Computed values

We ran BEEF-vdW on Y2C electride [R-3m] and found that its cell volume per atom is 22.9 Å³/atom. Measurements on it find a volume of 22.71 Å³/atom (diffraction). We ran PET-OMat-S+D3(BJ) (machine-learned potential) on C10H6S2 [P-1] and found that its cell volume per atom is 11.4 Å³/atom. In experiments on it, the volume is 11.80 Å³/atom (298 K, diffraction). When ScAgV2O7 [C2] is calculated with hybrid DFT (HSE06), the cell volume per atom is 13.8 Å³/atom. We ran DFT (r2SCAN) on TaO2 [P21/c] and found that its cell volume per atom is 11.7 Å³/atom. Experiment gives TaO2 (I41/a) a volume of 11.31 Å³/atom (diffraction). We ran PET-OMat-S (machine-learned potential) on Ge7Si4C3 [R3m] (+0.8% biaxial strain in the (0001) plane) and found that its cell volume per atom is 17.7 Å³/atom. When In2Al5Sb6As [R3m] (-4.5% (0001) biaxial strain) is calculated with DFT (PBEsol), the cell volume per atom is 28.0 Å³/atom. When rock-salt GaTe [Fm-3m] (at 6 GPa) is calculated with DFT (r2SCAN), the cell volume per atom is 23.0 Å³/atom. Experimentally, GaTe (C2/m) at ambient pressure has a volume of 29.94 Å³/atom (diffraction). When NbPd2 [Immm] (at 9 GPa) is calculated with hybrid DFT (HSE06), the cell volume per atom is 14.9 Å³/atom. We ran MACE-MPA-0 (machine-learned potential) on Li2SiO3 [Cmc21] and found that its cell volume per atom is 10.2 Å³/atom. As measured, it has a volume of 9.84 Å³/atom (diffraction). When LaPd4Zn [Cmmm] is calculated with GAM, the cell volume per atom is 19.4 Å³/atom. We ran MACE-MPA-0 (machine-learned potential) on UNi4Al [F-43m] (+2% (001) biaxial strain) and found that its cell volume per atom is 13.9 Å³/atom. We ran DFT (r2SCAN) on KCuBi2O2Se2 [P-4m2] and found that its cell volume per atom is 20.2 Å³/atom. When SrIn [Cmcm] is calculated with HSE12s, the cell volume per atom is 35.8 Å³/atom. We ran LDA+U on Cs2FeBrF6 [I4/mmm] (alternating spin-up and spin-down (110) planes) (remark: doubtful: the cells may differ in a second way, such as a distortion that only some of them made, so their differences needn't come from the stated change) and found that its cell volume per atom is 17.7 Å³/atom. We ran DFT (r2SCAN) on V2Ti3Si4 [P21/c] (+1.5% (001) biaxial strain) and found that its cell volume per atom is 14.7 Å³/atom. We ran r2SCAN+rVV10 on Sr2Mo2NO5 [P4/mmm] and found that its cell volume per atom is 12.4 Å³/atom. We ran DFT (r2SCAN) on Ba2FeTaO6 [P4/mmm] (-1.6% (001) biaxial strain) (remark: not the ground state) and found that its cell volume per atom is 13.3 Å³/atom. When MgZn2O3 [P3m1] (-1.2% uniaxial strain parallel to [11-20]) is calculated with SevenNet-l3i5+D3(BJ) (machine-learned potential), the cell volume per atom is 12.0 Å³/atom. We ran PET-OMat-S (machine-learned potential) on SbTeSe3 [P21/m] (at 6 GPa) and found that its cell volume per atom is 24.9 Å³/atom. We ran DFT (PBEsol) on FeCo4Ni8 [C2/m] (at 8 GPa) and found that its cell volume per atom is 10.1 Å³/atom. We ran hybrid DFT (HSE06) on IrNi5 [P-62m] (at 4 GPa) (remark: doubtful) and found that its cell volume per atom is 11.7 Å³/atom. We ran Stillinger-Weber (force field) on 15R-ZnS and found that its cell volume per atom is 19.7 Å³/atom. Measurements on it find a volume of 19.85 Å³/atom (15-layer polytype, diffraction). We ran hybrid DFT (HSE06) on A15 V3Pd (+1.5% uniaxial strain parallel to [111]) and found that its cell volume per atom is 13.5 Å³/atom. Experiment gives unstrained V3Pd (Pm-3n) a volume of 14.07 Å³/atom (diffraction). When ordered MgS0.2Se0.2Te0.6 [R3m] is calculated with DFT (r2SCAN), the cell volume per atom is 29.7 Å³/atom. When Zr3Ir2Cu [P4/mmm] is calculated with DFT (r2SCAN), the cell volume per atom is 17.7 Å³/atom. We ran DFT (r2SCAN) on Ga4Al2N5P [Cm] (at 4 GPa) and found that its cell volume per atom is 12.1 Å³/atom. When HfFe2In [P4/mmm] is calculated with DFT (r2SCAN) (remark: doubtful), the cell volume per atom is 16.5 Å³/atom. We ran GFN1-xTB (tight binding) on beta1-Ni3Si (+2% (110) biaxial strain) and found that its cell volume per atom is 12.9 Å³/atom. We ran TPSSh on Sr2CdH6 [I4/mmm] and found that its cell volume per atom is 12.8 Å³/atom. When CO2 [P42/mnm] (at 2 GPa) is calculated with PET-OMat-S+D3(BJ) (machine-learned potential), the cell volume per atom is 13.0 Å³/atom. Measurements on CO2 (Pa-3) at ambient pressure find a volume of 14.82 Å³/atom (150 K, diffraction). When TaNb2MoW12 [Fmmm] (at 16 GPa) is calculated with PET-MAD-S 1.6 (machine-learned potential), the cell volume per atom is 15.2 Å³/atom. When V3Cr3Sb2 [R32] (at 20 GPa) is calculated with DFT (PBEsol), the cell volume per atom is 12.7 Å³/atom.